DFT results

compound	space group	system	measured	functional	remark	computed E_g [eV]
Pb1 S1 Se1 Sn1	#25	-1.5% biaxial strain in the (001) plane	-	DFT (PBE)	-	0.00
Al3 Ga1 O6	#148	-3% uniaxial strain along [0001]	Al3 Ga1 O6 (alloy, R-3c): band gap = 7.88 eV (film, XPS energy-loss onset)	PBE0@PBE	-	7.46
beta-titanium	-	-	band gap = 0 eV (β (bcc), metallic, no gap)	PBEsol+SOC	-	0.00
NbMoCo6	P-6m2	-1.5% uniaxial strain along [0001]	-	DFT (PBE)	-	0.00
Al2 Ga2 Ge1 O8	#8	+2% uniaxial strain along [001]	-	DFT (PBE)	-	2.88
Ge1 O8 Si3	#160	-	-	HSE06 hybrid DFT	-	6.64
rutile zinc fluoride	#136	-	band gap = 7.0 eV	r2SCAN meta-GGA	-	4.20
zincblende zinc telluride	-	+2% biaxial strain in the (001) plane	unstrained ZnTe (F-43m): band gap = 2.3 eV (bulk)	HSE06@PBE	-	2.03
Pb2 Se1 Te1	#123	-	PbSe0.5Te0.5 (alloy, Fm-3m): band gap = 0.3 eV (300 K, optical gap)	revPBE	-	0.21
rocksalt cesium chloride	-	+1% uniaxial strain along [111], other dimensions held	unstrained CsCl (Pm-3m): band gap = 8.3 eV	HSE06@PBE	-	6.26
Hf3Zr2CN4	R3m	+2% biaxial strain in the (10-10) plane	-	DFT (PBE)	-	0.00
thorium oxysulfide	#129	-	optical gap = 2.22 eV (at an unstated temperature, by optical absorption, on a single crystal)	PBE0	-	2.64
Mg2TiGeO6	R3	-	-	DFT-LDA	-	3.30
Cu3 Ni1 Pt2	#164	-	-	DFT (PBE)	-	0.00
Al9 Mn1 W1 Zn1	#187	-	-	revPBE	-	0.00
Pb2 S1 Se3 Sn2	#139	at 1.5 GPa	-	HSE06 hybrid DFT	-	0.00
S1 Sb2 Se1 Te1	#160	-	-	revPBE+D3(BJ)	-	0.54
CdI2-type magnesium iodide	#164	+2% biaxial strain in the (0001) plane	-	revPBE+D3(BJ)	-	3.46
As1 In3 P2	#44	+4.5% uniaxial strain along [100]	-	DFT (PBE)	doubtful: the gap is so narrow that the bands may be crossed or inverted	0.06
Ge1 O4 Si1	#20	-	-	mBJ	-	6.50
HfSnS4	P3m1	+2% biaxial strain in the (0001) plane	-	PBE0	-	2.50
cubic strontium fluoride	-	+2% biaxial strain in the (110) plane	-	HSE06@PBE	-	8.93
Ca1 Cl1 N1 Sr1	#160	-	-	HSE06@PBE	-	3.38
C6 Cs2 Ir1 Li1 N6	#225	+2.4% biaxial strain in the (001) plane	-	HSE06@PBE	-	6.54
NaCl-type copper(I) chloride	-	-	CuCl (F-43m): band gap = 3.4 eV (4 K)	DFT (PBE)	-	0.26
Ge1 N2 O1 Si1	#8	-	-	DFT (PBEsol)	-	3.51
Hf2 K1 La1 O6	#225	-	-	HSEsol	-	4.50
NbPtSe2Te2	P2/m	-	-	DFT (PBE)	-	0.00
Hg4 S2 Se1 Te1	#156	P3m1 order with 20% unlike pairs	-	DFT (PBE)	-	0.00
CdSc2SnO6	P-6m2	-	-	r2SCAN+rVV10	-	0.00
Hf2 K1 La1 Se6	#123	-	-	HSE06 hybrid DFT	doubtful: the step to a band edge, which was taken from another method's bands, may not hold here	0.65
TiTaAlC	P-6m2	-	-	RPBE	-	0.00